First-principles data

MS0 gives MoCo$_{2}$Al (Fm$\bar{3}$m) (parallel spins) a DOS within ~0.4 eV of E$_{F}$ of 0.466 states/eV per atom, a spin polarisation of the electronic states near the Fermi level of 84.24 % and a maximum local spin moment of 1.326 μ_B. GW (G0W0 from HSE06) gives HfSeHBr (R3m) a calculated E$_{g}$^dir of 3.457 eV. rev-vdW-DF2 predicts that Al$_{4}$BiAs$_{2}$ (P1) has a calculated band gap of 0.0 eV. DFT-PBEsol predicts that MgCdCoAs$_{2}$O$_{8}$ (P1) has a mean atomic volume of 13 Å³/atom. PET-OMat-S (machine-learned potential) predicts that Hf$_{2}$FeIr$_{3}$ (Cmmm) has a Voigt–Reuss–Hill shear modulus of 70.01 GPa, a Hill-averaged Young's modulus of 186.6 GPa, a ν$_{H}$ of 0.333, a polycrystalline longitudinal sound velocity of 4.033 km s⁻¹, an isotropic aggregate V$_{S}$ of 2.020 km s⁻¹ and a Θ$_{D}$ (elastic) of 267.9 K. MACE-MPA-0 (machine-learned potential) gives HfZrV$_{6}$Ge$_{4}$ (Amm2) (biaxial ε$_{∥}$ = -2.4%, (001) plane) a mean atomic volume of 15 Å³/atom. DFT-HSE06 gives Zr3TaSe8 (P-3m1) a calculated band gap of 0.0 eV. HSEsol predicts that LaFe$_{2}$AlO$_{6}$ (P4/mmm) has a maximum local spin moment of 4.029 μ_B. DFT-HSE06 gives Cu2In3Bi2 (C2/m) a calculated band gap of 0.0 eV. DFT-PBEsol predicts that Pb$_{6}$Ge$_{4}$Se$_{4}$TeS$_{5}$ (Pm) has a mean atomic volume of 25 Å³/atom. DFT-HSE06 predicts that MgCdSSe (R3m) (uniaxial [0001] strain of -1.5%) has a calculated band gap of 2.2 eV. DFT-HSE06 predicts that ordered WSe$_{1.6}$Te$_{0.4}$ (P3m1) (cell parameters taken from Pt$_{5}$Se$_{8}$Te$_{2}$) has a DOS within ~0.4 eV of E$_{F}$ of 0.454 states/eV per atom. DFT (LDA) gives Ca$_{2}$MnBr$_{6}$ (R$\bar{3}$) (remark: doubtful) a reciprocal of the direction-averaged inverse hole effective mass of 3.550 m_e. DFT-r2SCAN gives Zr$_{5}$TaSi$_{4}$ (P4/m) (biaxial ε$_{∥}$ = +2.4%, (001) plane) a lattice strain Δd/d$_{0}$ of the (001) planes of -2.277 %. DFT-PBEsol predicts that V$_{4}$ZnC$_{2}$As (P$\bar{6}$m2) (ε = +1.5% along [11$\bar{2}$0], all other strain components zero) has a DOS within ~0.2 eV of E$_{F}$ of 0.540 states/eV per atom, an energy difference ΔE with respect to the unstrained lattice of 2.793 meV/atom and a uniaxial tensile stress (negative in compression) of 4.985 GPa. DFT-r2SCAN gives Sn$_{2}$Cu$_{5}$S$_{7}$ (C2) (biaxial ε$_{∥}$ = +1.2%, (100) plane) a DOS within ~0.4 eV of E$_{F}$ of 0.385 states/eV per atom, an energy difference ΔE with respect to the unstrained lattice of 1.507 meV/atom and a mean in-plane stress σ$_{∥}$ (positive = tensile) of 1.107 GPa. r2SCAN+rVV10 gives L10 TiRh (biaxial ε$_{∥}$ = +2%, (001) plane) a mean atomic volume of 15 Å³/atom. As measured, unstrained TiRh (P4/mmm) has a volume of 14.95 Å³/atom (diffraction). MS1 predicts that Ti$_{4}$AuAsP$_{2}$ (P$\bar{6}$m2) has a heat of formation of -0.9 eV/atom. DFT-r2SCAN predicts that WRuCu (I4mm) (remark: doubtful: two programs disagree under PBEsol) has an extinction coefficient at 193 nm of 2.935. DFT-HSE06 gives Rh$_{6}$PdCu (C2/m) (ordered C2/m structure with 50% unlike-atom pairs) a DOS within ~0.4 eV of E$_{F}$ of 0.901 states/eV per atom. DFT-HSE06 gives Li$_{4}$Sr$_{4}$Bi$_{3}$Sb (I4mm) a calculated E$_{g}$^dir of 1.197 eV and a reciprocal of the direction-averaged inverse hole effective mass of 0.211 m_e. PET-OMat-S (machine-learned potential) predicts that SrLaZn$_{2}$Si$_{2}$ (C2/m) has a heat of formation of -0.5 eV/atom. WC predicts that Na$_{6}$O$_{2}$ClBr (Cmmm) has a calculated E$_{g}$^dir of 2.089 eV. PET-OMat-S (machine-learned potential) predicts that NiAg$_{4}$Al$_{5}$ (P3m1) (biaxial ε$_{∥}$ = -1%, (0001) plane) has an energy difference ΔE with respect to the unstrained lattice of 1.387 meV/atom and a mean in-plane stress σ$_{∥}$ (positive = tensile) of -1.393 GPa.